DFT results

DFT (r2SCAN) run on H2Mg2O5Si (Imm2), (001) in-plane biaxial strain of +2% finished: longest Si bond length in the first coordination shell = 1.652 angstrom, relative change in the (001) interplanar spacing = -1.969 %
DFT (r2SCAN) run on KYSn2O6 (Amm2), at 7.5 GPa finished: lattice constant a = 7.994 angstrom, b = 5.594 angstrom, lattice constant c = 5.660 angstrom, density = 6.054 g cm⁻³, mean nearest-neighbour distance = 2.110 angstrom, distance from yttrium to the closest atom in its first coordination shell = 2.354 angstrom
DFT (PBEsol) run on AlNbO4 (P-4m2) finished: average volume per atom = 9.7 A^3/atom
MACE-MPA-0 (machine-learned potential) run on Al2BiO6Sc (P4/mmm) finished: average volume per atom = 10.4 A^3/atom
DFT (PBE) run on In2Sc4GaN7 (Imm2) finished: enthalpy of formation = -0.95 eV atom⁻¹
DFT (PBE) run on La2LuO6Sc (Pm), -1% axial strain in the [001] direction finished: E_strain = 0.595 meV per atom, stress along the uniaxial loading direction (positive for tension) = -1.180 GPa
DFT (PBEsol) run on As2BaCoFe (I-4m2) finished: lattice constant a = 3.864 angstrom, lattice constant c = 12.70 angstrom, density = 7.040 g cm⁻³, mean nearest-neighbour distance = 2.509 angstrom, distance from barium to the closest atom in its first coordination shell = 3.343 angstrom, longest Ba bond length in the first coordination shell = 3.864 angstrom
vdW-DF2 run on TaPtSe2Te2 (P2/m) (remark: doubtful: it includes the strain energy of another functional's geometry) finished: enthalpy of formation = -0.16 eV atom⁻¹
DFT (PBEsol) run on CFe3Ni (Pm-3m) finished: enthalpy of formation = 0.08 eV atom⁻¹
DFT (PBEsol) run on Mg2Si (Fm-3m) finished: lowest zone-centre optic mode frequency (negative when imaginary) = 259.9 1/cm
DFT (PBEsol) run on ordered Ga0.625Al0.375N (P3m1), -0.5% axial strain in the [1-100] direction finished: m_e* = 0.23 m_e
DFT (PBEsol) run on CsCl-type BrTl (Pm-3m), at the lattice parameters of TlI finished: calculated bandgap energy = 2.01 eV [measured: unstrained BrTl (CsCl type, Pm-3m): band gap = 2.68 eV (indirect)]
r²SCAN+rVV10 run on HfO6Pb2Sn (P4mm) (remark: doubtful: it includes the strain energy of another functional's geometry) finished: E − E(P4/mmm) = -17.90 meV per atom
DFT (PBE) run on Cr4Nb2Si5 (Ibam) finished: lattice constant a = 7.504 angstrom, b = 15.78 angstrom, lattice constant c = 4.860 angstrom
MACE-MPA-0 (machine-learned potential) run on MoS2, sheet, uniaxial ε = +0.5% along the shortest lattice translation finished: lowest zone-centre optic mode frequency (negative when imaginary) = 252.7 1/cm
DFT (r2SCAN) run on C4HfMgOs2 (P4mm) (remark: doubtful: it includes the strain energy of another functional's geometry) finished: enthalpy of formation = 0.33 eV atom⁻¹
DFT (r2SCAN) run on cubic perovskite BaFeO3 finished: net magnetic moment μ = 0.79 μB per atom [measured: saturation moment per atom = 0.7 μB (cubic perovskite, powder, in a saturating field, magnetisation)]
DFT (PBEsol) run on stannite CdCu2Se4Sn finished: average volume per atom = 24.1 A^3/atom [measured: volume = 24.26 Å³/atom (diffraction)]
SevenNet-l3i5 (machine-learned potential) run on ordered LiTa0.5Nb0.5O3 (R-3) (remark: without LO-TO splitting) finished: maximum zone-center phonon frequency (no LO-TO splitting) = 863 1/cm
LAK run on Li2Se2V (P-4m2), ↑↓↑↓ spin stacking of (110) planes (remark: doubtful: it includes the strain energy of another functional's geometry) finished: total energy referenced to the ferromagnetically initialised calculation = 278.8 meV per V atom
DFT (PBEsol) run on rock-salt PbS finished: highest Γ-point phonon frequency of the simulation cell = 232.9 1/cm
GFN1-xTB (tight binding) run on zinc-blende GaP, +2% axial strain in the [110] direction (remark: without LO-TO splitting) finished: maximum zone-center phonon frequency (no LO-TO splitting) = 301 1/cm [measured: unstrained GaP (zincblende, F-43m): highest zone-centre phonon = 365 cm⁻¹ (quoted experimental phonon frequency)]
DFT (r2SCAN) run on ZrPt2NiGe4 (Pm), +2% uniaxial strain along [010] finished: mean density of states in a window of roughly ±0.2 eV centred on E_F = 0.472 states/eV per atom
PBE+D3(BJ) run on HfSe2 (P63mc), on the lattice of HfS2 finished: mean density of states in a window of roughly ±0.2 eV centred on E_F = 0.113 states/eV per atom, VRH shear modulus G = 36.38 GPa, E_Hill = 92.96 GPa, elastic stiffness constant C11 = 143.0 GPa, elastic stiffness constant C12 = 40.16 GPa, elastic stiffness constant C13 = 36.49 GPa